Calculated properties

| crystal | space group | case | functional | remark | result | experiment |
|---|---|---|---|---|---|---|
| chalcopyrite CuBSe₂ | - | iron-for-copper substitution (Fe(Cu)), 1-in-8 replacement | GGA-PBEsol | - | computed largest E_g near the Fermi energy 0.680 eV; computed gap between the highest occupied and lowest unoccupied levels 0.680 eV | - |
| tetragonal GeS₂ | P4₂/nmc | tin-for-sulfur substitution (Sn(S)), 1-in-16 replacement | SCAN+rVV10 | - | computed largest E_g near the Fermi energy 0.602 eV; computed gap between the highest occupied and lowest unoccupied levels 0.602 eV | undoped GeS2 (phase not stated): band gap = 3.4 eV |
| rhombohedral rubidium potassium copper antimonide (Rb₃K₂CuSb₂) | R3̄m | calcium-for-rubidium substitution (Ca(Rb)) (next to 3 Cu, 4 K, 4 Rb and 3 Sb), 1-in-12 replacement | M06-SX | - | computed largest E_g near the Fermi energy 0.821 eV; total spin moment per cell 1 μ_B; largest atomic spin magnetic moment 0.033 μ_B | - |
| CaWO4 | I41/a | Sr substituting for Ca, 12.5% Sr | HSE | - | computed largest E_g near the Fermi energy 5.628 eV; computed gap between the highest occupied and lowest unoccupied levels 5.628 eV | - |
| orthorhombic LaHfNO₂ | I2₁2₁2₁ | - | HSE | - | computed largest E_g near the Fermi energy 3.545 eV; computed gap between the highest occupied and lowest unoccupied levels 3.545 eV | LaHfNO2 (Pnma): band gap = 3.35 eV |
| scandium sulfide (Sc₂S₃) | - | bismuth-for-sulfur substitution (Bi(S)) (3-fold site) in a sheet, 1-in-21 replacement | TPSS | - | computed largest E_g near the Fermi energy 0.703 eV; computed gap between the highest occupied and lowest unoccupied levels 0.000 eV | - |
| cubic Li₄HF₃ | Pm3̄m | chlorine-for-fluorine substitution (Cl(F)), 1-in-12 replacement | B3PW91 | - | computed largest E_g near the Fermi energy 8.391 eV; computed gap between the highest occupied and lowest unoccupied levels 8.391 eV | - |
| tetragonal strontium tin oxide (Sr₂SnO₄) | P4₂/ncm | sulfur-for-oxygen substitution (S(O)) (site 1 of 3), 1-in-16 replacement | GW (G0W0 from PBEsol) | - | computed largest E_g near the Fermi energy 3.733 eV; computed gap between the highest occupied and lowest unoccupied levels 3.733 eV | undoped Sr2SnO4 (Cmce): optical gap = 4.6 eV (roughly, at an unstated temperature, by optical absorption) |
| monoclinic Ba₂OsHO₆ | Cm | neutral oxygen vacancy defect (Vac(O)) (site 5 of 5), supercell of 30 atoms | r²SCAN+rVV10 | not the ground state | computed largest E_g near the Fermi energy 0.948 eV; computed gap between the highest occupied and lowest unoccupied levels 0.000 eV | - |
| monoclinic thallium aluminum iodide (TlAlI₄) | P2₁/c | - | DFT-LDA | - | computed largest E_g near the Fermi energy 3.241 eV; computed gap between the highest occupied and lowest unoccupied levels 3.241 eV | - |
| pyrite-type SnO₂ | - | - | DD-RSH-CAM | - | computed largest E_g near the Fermi energy 3.602 eV; computed gap between the highest occupied and lowest unoccupied levels 3.602 eV | SnO2 (P42/mnm): band gap = 3.64 eV |
| wurtzite-derived BeSiN₂ | - | selenium-for-beryllium substitution (Se(Be)), Se doping level: 12.5% | HSE | - | computed largest E_g near the Fermi energy 2.811 eV; computed gap between the highest occupied and lowest unoccupied levels 2.811 eV | - |
| monoclinic Sn₂GeSi₃N₈ | Cm | carbon-for-nitrogen substitution (C(N)) (site 1 of 6), 1-in-16 replacement | TM | - | computed largest E_g near the Fermi energy 0.983 eV; computed gap between the highest occupied and lowest unoccupied levels 0.000 eV | - |
| α-As2Te3 | C2/m | Ga substituting for As (6-fold site), 1 in 12 | GW (G0W0 from r²SCAN) | - | computed largest E_g near the Fermi energy 0.499 eV; computed gap between the highest occupied and lowest unoccupied levels 0.499 eV | undoped As2Te3 (alpha, monoclinic, C2/m): band gap = 0.46 eV |
| trigonal barium magnesium fluoride (Ba₂MgF₆) | P3̄m1 | neutral lithium interstitial (Liᵢ), supercell of 27 atoms | r²SCAN | - | computed largest E_g near the Fermi energy 8.298 eV; computed gap between the highest occupied and lowest unoccupied levels 0.000 eV | - |
| hexagonal cesium lanthanum telluride (CsLaTe₂) | P6₃/mmc | - | HSE | - | computed largest E_g near the Fermi energy 2.320 eV; computed gap between the highest occupied and lowest unoccupied levels 2.320 eV | - |
| tetragonal lanthanum silver sulfide (La₅AgS₈) | I4̄ | neutral sulfur vacancy defect (Vac(S)) (site 2 of 2), supercell of 28 atoms | HSE | - | computed largest E_g near the Fermi energy 1.518 eV; computed gap between the highest occupied and lowest unoccupied levels 1.518 eV | - |
| Sr3Sn2O7 | Cmcm | Ba substituting for Sr (5-fold site), 1 in 12 | r²SCAN | - | computed largest E_g near the Fermi energy 3.050 eV; computed gap between the highest occupied and lowest unoccupied levels 3.050 eV | - |
| K3OBr | Pm-3m | - | HSE | - | computed largest E_g near the Fermi energy 2.120 eV; computed gap between the highest occupied and lowest unoccupied levels 2.120 eV | - |
| monoclinic Ba₂VPO₇ | Cm | neutral oxygen vacancy defect (Va(O)) (site 3 of 5), supercell of 33 atoms | HSE | - | computed largest E_g near the Fermi energy 3.241 eV; computed gap between the highest occupied and lowest unoccupied levels 3.241 eV | - |
| cubic barium iron niobium oxide (Ba₂FeNbO₆) | Fm3̄m | chlorine-for-oxygen substitution (Cl(O)), 1-in-24 replacement | HSE | not the ground state; doubtful: the run may have ended in a false, metastable or unconverged electronic or spin state | computed largest E_g near the Fermi energy 2.388 eV; computed gap between the highest occupied and lowest unoccupied levels 0.000 eV | - |
| trigonal HgZn₃SeTe₃ | P3m1 | - | HSE | - | computed largest E_g near the Fermi energy 0.696 eV; computed gap between the highest occupied and lowest unoccupied levels 0.696 eV | - |
| monoclinic ZnAl₄GeN₆ | Cm | neutral zinc on the aluminum site (Zn(Al)) (site 2 of 2), supercell of 36 atoms | HSE | - | computed largest E_g near the Fermi energy 3.186 eV; computed gap between the highest occupied and lowest unoccupied levels 0.000 eV; total spin moment per cell 1 μ_B; largest atomic spin magnetic moment 0.259 μ_B | - |
| Ba3InSe4Br | Fmmm | I substituting for Br, 1 in 4 | HSE | - | computed largest E_g near the Fermi energy 3.128 eV; computed gap between the highest occupied and lowest unoccupied levels 3.128 eV | - |